First-principles data

* SrPdF₄ in I4/mcm: rSCAN calculated bandgap 1.46 eV
* ordered NbSe₁.₅Te₀.₅ in P6̄m2, 15% unlike-species pairs, P3m1 ordering: PBEsol calculated bandgap 0.00 eV
* In₂GeSiO₇ in C2/m, 100% unlike-species pairs, C2/m ordering: PBE0@PBE calculated bandgap 4.97 eV
* GaAl₃PAs₃ in Pm: GW (G0W0@PBE) calculated bandgap 1.89 eV
* Ta3V3B8 in Cm, -3.6% biaxial strain in the (001) plane: PBEsol calculated bandgap 0.00 eV
* Cd₂ZnSe₃ in P3m1, under biaxial strain of -1.5% in the (112̄0) plane: HSE06@PBE calculated bandgap 1.53 eV; vs experimental value: unstrained Cd2ZnSe3 (alloy, P63mc): band gap 1.99 eV (295 K, photoluminescence)
* wurtzite AlAs, under biaxial strain of +2% in the (0001) plane: HSE06@PBE calculated bandgap 1.98 eV; vs experimental value: unstrained AlAs (F-43m): band gap 2.16 eV (298 K)
* HBr phase III: GW (G0W0@PBE) calculated bandgap 7.17 eV
* ordered Ga₀.₅Al₀.₅N in P3m1, 50% unlike-species pairs, P3m1 ordering: HSE06@PBE calculated bandgap 3.99 eV
* Ca₂SiO₄ in P6₃mc: PBE calculated bandgap 3.34 eV
* CuSnO₂ in P4mm, -1% axial strain in the [100] direction: PW91 calculated bandgap 0.00 eV
* WVS₄, 2D sheet, +0.8% in-plane biaxial strain: r2SCAN calculated bandgap 0.00 eV